{"formula": "LiO6Pb2Sc", "sg": "R3", "case": "ε_[11-20] = +0.8%, uniaxial", "xc": "DD-RSH-CAM+SOC", "calculated bandgap [eV]": 2.84}
{"formula": "W4NbC5", "sg": "Amm2", "xc": "vdW-DF2", "calculated bandgap [eV]": 0.00}
{"formula": "Ag2GeSeTe", "sg": "P2_1/m", "xc": "r²SCAN", "remark": "doubtful: the gap is so narrow that the bands may be crossed or inverted", "calculated bandgap [eV]": 0.05}
{"formula": "Cd3Hg2Se5", "sg": "R3m", "case": "+0.5% (10-10) biaxial strain", "xc": "PBEsol+D3(BJ)", "calculated bandgap [eV]": 0.00}
{"formula": "InGaAl2N4", "sg": "P3m1", "xc": "HSE06", "calculated bandgap [eV]": 2.31}
{"formula": "Ba4PPt", "sg": "P2/m", "xc": "HSE06", "calculated bandgap [eV]": 0.00}
{"formula": "wurtzite TeZn", "case": "+1.2% (0001) biaxial strain", "xc": "TASK", "calculated bandgap [eV]": 2.52, "measured": "TeZn (P63mc): band gap = 2.3 eV (nanostructure, micro-photoluminescence of single nanowires at room temperature)"}
{"formula": "Mg3S4Zn", "sg": "I-42m", "case": "cell parameters taken from Mg3ZnSe4", "xc": "DSH", "calculated bandgap [eV]": 4.34}
{"formula": "Br6Cs2HgSn", "sg": "R-3", "xc": "HSEsol", "calculated bandgap [eV]": 0.68}
{"formula": "AlCo2Cr", "sg": "Fm-3m", "case": "+2% (001) biaxial strain", "xc": "HSE06", "remark": "doubtful: the cell isn't fully relaxed", "calculated bandgap [eV]": 0.00, "measured": "unstrained AlCo2Cr (L2_1, Fm-3m): band gap = 0 eV (metallic, no gap)"}
{"formula": "BeZn4SeTe4", "sg": "Imm2", "case": "+1.5% biaxial strain in the (001) plane, other dimensions held", "xc": "r2SCAN+SOC", "calculated bandgap [eV]": 1.65}
{"formula": "LaOBr", "sg": "P4/nmm", "xc": "GGA-PBEsol", "calculated bandgap [eV]": 3.56, "measured": "band gap = 5.35 eV (powder, diffuse reflectance)"}
{"formula": "Al2GaN3", "sg": "Imm2", "xc": "PBEsol+D3(BJ)", "calculated bandgap [eV]": 3.21, "measured": "Al2GaN3 (alloy, P63mc): band gap = 4.87 eV (film, optical transmittance and reflectance)"}
{"formula": "MgBeAsH", "sg": "P3m1", "xc": "r²SCAN", "calculated bandgap [eV]": 0.00}
{"formula": "BeO", "sg": "P6_3/m", "xc": "GAM", "calculated bandgap [eV]": 5.96, "measured": "BeO (P63mc): band gap = 10.5 eV"}
{"formula": "Ba3WO6", "sg": "R-3", "xc": "TPSSh", "calculated bandgap [eV]": 4.12}